{"formula": "Ru5CoTa2", "sg": "I4/mmm, No. 139", "case": "P = 3 GPa", "xc": "HSE06", "theoretical energy gap [eV]": 0.00}
{"formula": "SnGe9Si2", "sg": "P3m1", "xc": "r2SCAN", "theoretical energy gap [eV]": 0.00}
{"formula": "ordered In0.4Ga0.4Al0.2As", "sg": "I-4m2, No. 119", "xc": "HSE06", "theoretical energy gap [eV]": 1.09}
{"formula": "Sc5LuN6", "sg": "P-3m1, No. 164", "xc": "BEEF-vdW", "remark": "doubtful: the gap is so narrow that the bands may be crossed or inverted", "theoretical energy gap [eV]": 0.05}
{"formula": "ordered BeZn1.5Cd0.5SeTe2", "sg": "C2, No. 5", "xc": "DD-r2SCANH", "theoretical energy gap [eV]": 2.51}
{"formula": "Si7C", "sg": "Pmm2, No. 25", "case": "-2.4% [100] uniaxial strain, lateral dimensions fixed", "xc": "GFN1-xTB (tight binding)", "theoretical energy gap [eV]": 0.00}
{"formula": "Bi2TeSe2", "sg": "C2/m, No. 12", "xc": "DD-r2SCANH", "theoretical energy gap [eV]": 0.79, "measured": "Bi2TeSe2 (alloy, R-3m): band gap = 0.25 eV (ARPES at 10-80 K)"}
{"formula": "ScCaS2", "sg": "P4/mmm, No. 123", "case": "in the unit cell of CaYS2", "xc": "HSE06", "theoretical energy gap [eV]": 0.00}